Within r²SCANh, a neutral Ge vacancy in YAlGe2O7 (space group C2) (33-atom cell) (remark: doubtful: a hybrid seldom loses a moment, so this one has probably kept a false state from its start) is found to have a theoretical largest spacing between adjacent energy levels near the Fermi level of 2.086 eV, a theoretical HOMO-LUMO energy gap ΔE_HL of 1.302 eV, a cell spin magnetic moment of 0.000 μB and a maximum local spin moment of 0.708 μB.
Within DFT (PBEsol), LiScNiSi (space group F-43m) is found to have a theoretical largest spacing between adjacent energy levels near the Fermi level of 0.748 eV and a theoretical HOMO-LUMO energy gap ΔE_HL of 0.748 eV.
The point defect Sn(In) (site 3 of 4) in monoclinic In₄Al₃P₃As₄ (space group Cm, no. 8) (1 in every 12 substituted) was studied in hybrid DFT (HSE06), where its theoretical largest spacing between adjacent energy levels near the Fermi level equals 0.737 eV and its theoretical HOMO-LUMO energy gap ΔE_HL equals 0.000 eV.
Within BEEF-vdW, monoclinic CuFeI₄ (space group C2, no. 5) is found to have a theoretical largest spacing between adjacent energy levels near the Fermi level of 0.450 eV and a theoretical HOMO-LUMO energy gap ΔE_HL of 0.450 eV.
S substituting for Te (site 1 of 5) in Cd5Zn2Se2Te5 (space group R3m) (1 in 15) was studied in DFT (r2SCAN), where its theoretical largest spacing between adjacent energy levels near the Fermi level equals 0.666 eV and its theoretical HOMO-LUMO energy gap ΔE_HL equals 0.666 eV.
In the lab, InGaP2 (alloy, F-43m) shows a band gap of 1.9 eV (295 K). Within GW (G0W0@r²SCAN), tetragonal InGaP₂ (space group P4̄m2, no. 115) is found to have a theoretical largest spacing between adjacent energy levels near the Fermi level of 1.830 eV and a theoretical HOMO-LUMO energy gap ΔE_HL of 1.830 eV.
Within hybrid DFT (HSE06), a neutral P vacancy in CaCdPH (space group P63mc) (32-atom cell) is found to have a theoretical largest spacing between adjacent energy levels near the Fermi level of 1.249 eV and a theoretical HOMO-LUMO energy gap ΔE_HL of 0.000 eV.
Within hybrid DFT (HSE06), the point defect Te(Se)× (site 2 of 2) in orthorhombic Cd₄SSe₂Te (space group Pma2, no. 28) (32-atom host supercell) is found to have a theoretical largest spacing between adjacent energy levels near the Fermi level of 1.312 eV and a theoretical HOMO-LUMO energy gap ΔE_HL of 1.312 eV.
Within DD-PBE0, the point defect F(O) (site 4 of 4) in triclinic K₆CuSi₂O₈ (space group P1̄, no. 2) (1 in every 16 substituted) is found to have a theoretical largest spacing between adjacent energy levels near the Fermi level of 5.091 eV, a theoretical HOMO-LUMO energy gap ΔE_HL of 5.091 eV, a cell spin magnetic moment of 1 μB and a maximum local spin moment of 0.747 μB.
orthorhombic Ga₅NPAs₃ (space group Imm2, no. 44) was studied in hybrid DFT (HSE06), where its theoretical largest spacing between adjacent energy levels near the Fermi level equals 0.872 eV and its theoretical HOMO-LUMO energy gap ΔE_HL equals 0.872 eV.
Experiment gives undoped Cu2HgGeS4 (high-temperature orthorhombic, Pmn21) a band gap of 1.6 eV. The point defect Re(Ge) in stannite Cu₂HgGeS₄ (1 in every 4 substituted) was studied in PBE0, where its theoretical largest spacing between adjacent energy levels near the Fermi level equals 1.060 eV, its theoretical HOMO-LUMO energy gap ΔE_HL equals 1.060 eV, its cell spin magnetic moment equals 1 μB and its maximum local spin moment equals 0.551 μB.
Within B3PW91, the point defect Sr(Rb) (10-fold site) in rhombohedral Rb₄SSe (space group R3̄m, no. 166) (1 in every 16 substituted) (remark: doubtful: the k-mesh, or the interpolation on it, may be too coarse) is found to have a theoretical largest spacing between adjacent energy levels near the Fermi level of 2.014 eV.